Calculated properties

delafossite copper indium oxide [R-3m, no. 166]
functional: PET-OMAD-S (machine-learned potential)
remark: without LO-TO splitting
highest-frequency Γ mode without LO–TO splitting: 651 1/cm
observed: highest zone-centre phonon 678 cm⁻¹ (3-layer polytype, powder, Raman)

In2GaPSb2 [I-4m2]
functional: PET-OMAD-S (machine-learned potential)
G_H: 24.64 GPa
VRH Young's modulus: 63.50 GPa
elastic stiffness constant C11: 89.43 GPa
elastic stiffness constant C12: 21.63 GPa
elastic stiffness constant C13: 39.17 GPa
elastic stiffness constant C33: 72.05 GPa

zinc silicon nitride [R3m, no. 160]
functional: HSE06@PBE
calculated energy gap: 2.22 eV

chalcopyrite LiGaTe2 [I-42d]
functional: DFT (PBEsol)
elastic stiffness constant C13: 25.87 GPa
elastic stiffness constant C33: 41.50 GPa
elastic stiffness constant C44: 18.40 GPa
Poisson's ratio (Hill): 0.315
longitudinal wave velocity of the polycrystalline aggregate: 3.131 km s⁻¹
polycrystalline shear wave velocity: 1.626 km s⁻¹

NiAs-type scandium monotelluride, +1.2% uniaxial strain along [0001]
functional: DFT (r2SCAN)
remark: without LO-TO splitting
highest-frequency Γ mode without LO–TO splitting: 207 1/cm

wurtzite CuI [P63mc]
functional: DFT (PBE)
E_f: -0.25 eV per atom
observed: CuI (marshite, F-43m): formation enthalpy -67.8 kJ/mol (298 K)

C54-titanium disilicide, at 4 GPa
functional: DFT (PBEsol)
average volume per atom: 13.4 Å³/atom
observed: TiSi2 (Fddd) at ambient pressure: volume 14.14 Å³/atom (diffraction)

HfSiC2 [P3m1, no. 156]
functional: DFT (PBEsol)
hole effective mass m_h* harmonically averaged over directions: 0.896 m_e
G_H: 63.33 GPa
VRH Young's modulus: 169.2 GPa
elastic stiffness constant C11: 289.3 GPa
elastic stiffness constant C12: 101.2 GPa

B3PAsSb [Imm2]
functional: PET-OMAD-S (machine-learned potential)
G_H: 95.69 GPa
VRH Young's modulus: 230.8 GPa
Poisson's ratio (Hill): 0.206
empirical Vickers hardness estimate: 14.45 GPa
longitudinal wave velocity of the polycrystalline aggregate: 7.131 km s⁻¹
polycrystalline shear wave velocity: 4.338 km s⁻¹

MgZnO2 [P3m1, no. 156]
functional: DFT (r2SCAN)
calculated E_g (direct): 2.305 eV
observed: MgZnO2 (alloy, P63mc): band gap 4.5 eV (film)

Hg4TeSe3 [P-43m, no. 215]
functional: PBE+D3(BJ)
E_f: -0.20 eV per atom

WRu2Pt [Fm-3m, no. 225]
functional: DFT (PBE)
density of states within about 0.2 eV of the Fermi energy: 1.079 states/eV per atom
mean Fermi velocity ⟨v_F⟩: 3.679 10⁵ m/s